DFT results

According to HSE06 hybrid DFT, In4Ga4PSb7 (Pm) has a calculated widest DOS gap near the Fermi level E_F of 0.370 eV and a calculated ε(lowest unoccupied) − ε(highest occupied) of 0.370 eV.
At the HSE06 hybrid DFT level, a Sn dopant on a S site in platinum sulfide (PtS) (P4_2/mmc) (sublattice concentration 1/16) shows a calculated widest DOS gap near the Fermi level E_F of 0.478 eV, a calculated ε(lowest unoccupied) − ε(highest occupied) of 0.451 eV, a net spin magnetic moment per cell of 2 Bohr magnetons and a largest atomic spin magnetic moment of 0.309 Bohr magnetons. As measured, PtS (tetragonal, B17, P42/mmc) has a band gap of 0.64 eV (polycrystal, thermal gap, p-type).
According to DFT-LDA, a Pb dopant on a Cu site in delafossite CuAlO2 (R-3m) (dopant: Pb, 25%) has a calculated widest DOS gap near the Fermi level E_F of 0.407 eV and a calculated ε(lowest unoccupied) − ε(highest occupied) of 0.000 eV.
At the HSE06 hybrid DFT level, NiTe2V2O10 (P-1) shows a calculated widest DOS gap near the Fermi level E_F of 2.586 eV, a calculated ε(lowest unoccupied) − ε(highest occupied) of 2.586 eV and a largest atomic spin magnetic moment of 1.702 Bohr magnetons.
According to DD-r2SCANH, In2Al5As6Sb (Cm) has a calculated widest DOS gap near the Fermi level E_F of 1.966 eV and a calculated ε(lowest unoccupied) − ε(highest occupied) of 1.966 eV.
According to HSEsol, a neutral S-site vacancy in Tl3TaS3Se (R3m) (32-atom supercell) has a calculated widest DOS gap near the Fermi level E_F of 1.200 eV and a calculated ε(lowest unoccupied) − ε(highest occupied) of 1.067 eV.
According to HSE06 hybrid DFT, a Na dopant on a Ge site in alpha-GeTe (sublattice concentration 1/16) has a calculated widest DOS gap near the Fermi level E_F of 0.840 eV and a calculated ε(lowest unoccupied) − ε(highest occupied) of 0.000 eV. In the lab, undoped GeTe (distorted rock salt, R3m) shows a band gap of 0.6 eV.
At the DFT (PBEsol) level, Sc substituting for Mg in MgAs2 (I4122) (1 in 8) shows a calculated widest DOS gap near the Fermi level E_F of 0.603 eV and a calculated ε(lowest unoccupied) − ε(highest occupied) of 0.000 eV.
At the mBJ level, H substituting for F in matlockite-type BaFI (P4/nmm) (1 in 8) shows a calculated widest DOS gap near the Fermi level E_F of 5.018 eV and a calculated ε(lowest unoccupied) − ε(highest occupied) of 5.018 eV.
According to DFT (PBEsol), a Ge dopant on an O site in cassiterite (SnO2) (sublattice concentration 1/16) has a calculated widest DOS gap near the Fermi level E_F of 1.061 eV and a calculated ε(lowest unoccupied) − ε(highest occupied) of 0.000 eV. In experiments on undoped SnO2 (P42/mnm), the band gap is 3.6 eV (300 K, optical).
According to PBE0, a Ba dopant on a Sr site in strontium lanthanum tin oxide (SrLa2SnO6) (R-3) (sublattice concentration 1/4) has a calculated widest DOS gap near the Fermi level E_F of 5.910 eV and a calculated ε(lowest unoccupied) − ε(highest occupied) of 5.910 eV.
According to HSE06 hybrid DFT, monoclinic Y2O3 (C2/m) has a calculated widest DOS gap near the Fermi level E_F of 5.618 eV and a calculated ε(lowest unoccupied) − ε(highest occupied) of 5.618 eV. When Y2O3 (Ia-3) is measured, the band gap is 5.6 eV (approximate value).
At the HSE06 hybrid DFT level, a neutral Cd-site vacancy (site 1 of 3) in cadmium mercury telluride (Cd5HgTe6) (R3) (24-atom supercell) (remark: doubtful: a hybrid seldom loses a moment, so this one has probably kept a false state from its start) shows a calculated widest DOS gap near the Fermi level E_F of 1.054 eV, a calculated ε(lowest unoccupied) − ε(highest occupied) of 0.000 eV, a net spin magnetic moment per cell of 0.000 Bohr magnetons and a largest atomic spin magnetic moment of 0.006 Bohr magnetons.
According to SCAN+rVV10, chalcopyrite CdSiP2 has a calculated widest DOS gap near the Fermi level E_F of 1.578 eV and a calculated ε(lowest unoccupied) − ε(highest occupied) of 1.578 eV. In experiments on it, the band gap is 2.2 eV (chalcopyrite, 0 K).
According to HSE06 hybrid DFT, CdIn2GeO6 (R3) has a calculated widest DOS gap near the Fermi level E_F of 2.657 eV and a calculated ε(lowest unoccupied) − ε(highest occupied) of 2.657 eV.
At the TPSS level, a P dopant on a Sb site in double perovskite Ba2InSbO6 (sublattice concentration 1/4) shows a calculated widest DOS gap near the Fermi level E_F of 0.602 eV and a calculated ε(lowest unoccupied) − ε(highest occupied) of 0.602 eV.
At the HSEsol level, the neutral P self-interstitial in potassium sodium indium phosphide (K2NaInP2) (C2/c) (24-atom supercell) shows a calculated widest DOS gap near the Fermi level E_F of 0.426 eV, a calculated ε(lowest unoccupied) − ε(highest occupied) of 0.426 eV and a largest atomic spin magnetic moment of 0.181 Bohr magnetons.
According to r2SCAN meta-GGA, an In dopant on a Ga site (site 1 of 5) in gallium aluminum nitride (Ga5Al2N7) (R3m) (dopant: In, 20%) has a calculated widest DOS gap near the Fermi level E_F of 1.390 eV and a calculated ε(lowest unoccupied) − ε(highest occupied) of 1.390 eV.
According to HSE12s, Cu2HgSiS4 (Pmn21) has a calculated widest DOS gap near the Fermi level E_F of 1.936 eV and a calculated ε(lowest unoccupied) − ε(highest occupied) of 1.936 eV.
According to MGGAC, a neutral In-site vacancy in indium gallium aluminum oxide (InGaAl2O6) (R-3) (40-atom supercell) has a calculated widest DOS gap near the Fermi level E_F of 4.110 eV and a calculated ε(lowest unoccupied) − ε(highest occupied) of 0.000 eV.
At the HSE06 hybrid DFT level, a Rh dopant on a Zn site in beta-ZnMoO4 (sublattice concentration 1/4) shows a calculated widest DOS gap near the Fermi level E_F of 1.701 eV, a calculated ε(lowest unoccupied) − ε(highest occupied) of 0.000 eV, a net spin magnetic moment per cell of 1 Bohr magnetons and a largest atomic spin magnetic moment of 0.352 Bohr magnetons. Experimentally, undoped ZnMoO4 (wolframite, P2/c) has a band gap of 3.22 eV.
At the DFT (PBEsol) level, the neutral O self-interstitial in ferrous pseudobrookite (FeTi2O5) (48-atom supercell) (remark: doubtful) shows a calculated widest DOS gap near the Fermi level E_F of 0.336 eV.
According to HSE06 hybrid DFT, an As dopant on a Se site (site 3 of 5) in Zn6Se5Te (Cm) (sublattice concentration 1/15) has a calculated widest DOS gap near the Fermi level E_F of 1.810 eV and a calculated ε(lowest unoccupied) − ε(highest occupied) of 0.000 eV.
At the HSE06 hybrid DFT level, neutral O in an interstitial position in potassium yttrium ruthenium hydride (KYRuH6) (F-43m) (36-atom supercell) shows a calculated widest DOS gap near the Fermi level E_F of 3.395 eV and a calculated ε(lowest unoccupied) − ε(highest occupied) of 3.395 eV.
According to HISS, a neutral Te antisite on the Cd site (site 7 of 7) in Cd7ZnSe5Te3 (P3m1) (48-atom supercell) has a calculated widest DOS gap near the Fermi level E_F of 1.329 eV and a calculated ε(lowest unoccupied) − ε(highest occupied) of 1.329 eV.
At the B3LYP level, Al substituting for Ga in hexagonal InGaO3 (P63/mmc) (25% Al) shows a calculated widest DOS gap near the Fermi level E_F of 3.401 eV and a calculated ε(lowest unoccupied) − ε(highest occupied) of 3.401 eV. In experiments on undoped InGaO3 (β-Ga2O3 type, C2/m), the band gap is 3.3 eV (approximate).
At the DFT (PBEsol) level, SiC (P3m1) shows a calculated widest DOS gap near the Fermi level E_F of 1.625 eV and a calculated ε(lowest unoccupied) − ε(highest occupied) of 1.625 eV. In the lab, SiC (2H, P63mc) shows a band gap of 3.33 eV.
At the revTPSS level, Ga2O3 (P63/mmc) shows a calculated widest DOS gap near the Fermi level E_F of 2.174 eV and a calculated ε(lowest unoccupied) − ε(highest occupied) of 2.174 eV. Experimentally, Ga2O3 (β, C2/m) has a band gap of 4.85 eV (approximate).
At the HSE06 hybrid DFT level, a Na dopant on an Ag site in Ag2HgGeSe2Te2 (C2) (sublattice concentration 1/8) shows a calculated widest DOS gap near the Fermi level E_F of 0.516 eV and a calculated ε(lowest unoccupied) − ε(highest occupied) of 0.516 eV.
At the PBE0-1/3 level, a neutral Si antisite on the Fe site in Ca3Fe3Si2SbO14 (P321) (46-atom supercell) (remark: not the ground state) shows a calculated widest DOS gap near the Fermi level E_F of 3.716 eV, a calculated ε(lowest unoccupied) − ε(highest occupied) of 1.140 eV, a net spin magnetic moment per cell of 24 Bohr magnetons and a largest atomic spin magnetic moment of 4.075 Bohr magnetons.
At the MS-B86bl level, Al2PAs (R3) shows a calculated widest DOS gap near the Fermi level E_F of 1.100 eV and a calculated ε(lowest unoccupied) − ε(highest occupied) of 1.100 eV.
At the HSE06 hybrid DFT level, Mg2SeTe (R-3m) shows a calculated widest DOS gap near the Fermi level E_F of 1.172 eV and a calculated ε(lowest unoccupied) − ε(highest occupied) of 1.172 eV.